Simulation summary

monoclinic K3MgZn2As3O12 (space group C2)
functional: GGA-PBEsol
ΔEf: -1.71 eV/atom

tetragonal MgZrIrRh (space group P-42m)
functional: GGA-PBEsol
ΔEf: -0.72 eV/atom

orthorhombic Cd2ZnTe3 (space group Immm)
functional: SevenNet-0 (machine-learned potential)
ΔEf: -0.27 eV/atom

trigonal TlRuCrO6 (space group P312)
functional: SOGGA
remark: doubtful
ΔEf: -1.19 eV/atom

RbKZnTe (space group F-43m)
functional: r²SCAN
ΔEf: -0.63 eV/atom

rhombohedral Zr2InB (space group R-3m)
functional: HSE
remark: doubtful: it includes the strain energy of another functional's geometry
ΔEf: -0.55 eV/atom

monoclinic CuNCO (space group P2_1/m)
functional: RPA@r2SCAN
ΔEf: -0.30 eV/atom

tetragonal SiGe3 (space group P-4m2)
functional: r²SCAN
ΔEf: 0.01 eV/atom

orthorhombic Nb2PtAg3 (space group Pmm2)
functional: PET-OMat-S (machine-learned potential)
ΔEf: 0.02 eV/atom

Hf5Mn4Ru (space group P4/mmm)
functional: DFT-LDA
remark: doubtful
ΔEf: -0.27 eV/atom

trigonal lead metavanadate (space group P-31m)
functional: GGA-PBEsol
ΔEf: -2.14 eV/atom
experiment: PbV2O6 (Pnma): formation enthalpy = -1842 kJ/mol (room-temperature solution calorimetry)

rhombohedral PdInSn (space group R3m)
functional: PET-OMat-S (machine-learned potential)
ΔEf: -0.24 eV/atom

Sr4Mg4SnPb3 (space group Pm)
functional: GGA-PBEsol
ΔEf: -0.53 eV/atom

trigonal Cd3ZnS3Te (space group P3m1)
functional: GGA-PBEsol
remark: doubtful: it includes the strain energy of another functional's geometry
ΔEf: -0.54 eV/atom

tetragonal CoRh6Pd (space group P4/mmm)
functional: GGA-PBEsol
ΔEf: 0.07 eV/atom

C4Cl3CoO4Ge (space group R3)
functional: r2SCAN+D3(BJ)
ΔEf: -0.86 eV/atom

tetragonal Sr3Y2Cu2O5Se2 (space group I4/mmm)
functional: GGA-PBEsol
ΔEf: -2.37 eV/atom

trigonal BaPtTeS6 (space group P-31c)
functional: MS2
remark: doubtful: it includes the strain energy of another functional's geometry
ΔEf: -0.51 eV/atom

orthorhombic Pt2Ge3Si (space group Aem2)
functional: GGA-PBEsol
ΔEf: -0.35 eV/atom

monoclinic WPtSe4 (space group C2/m)
functional: rev-vdW-DF2
ΔEf: -0.21 eV/atom

Mg2Zn2S3Te (space group Pmmm)
functional: r2SCAN+rVV10
remark: doubtful: it includes the strain energy of another functional's geometry
ΔEf: -1.01 eV/atom

LaY2In3Se6 (space group C2/c)
functional: PET-OMat-S (machine-learned potential)
ΔEf: -1.34 eV/atom

cubic ReFeRhGe (space group F-43m)
functional: MACE-MPA-0 (machine-learned potential)
ΔEf: 0.25 eV/atom

tetragonal MnPt7 (space group I4/mmm)
functional: MACE-MPA-0 (machine-learned potential)
ΔEf: -0.20 eV/atom